First-principles data

[HSE06] NaCl-type mercuric oxide: computed band gap = 0.00 eV; vs measured: HgO (Pnma): band gap 2.2 eV (at an unstated temperature)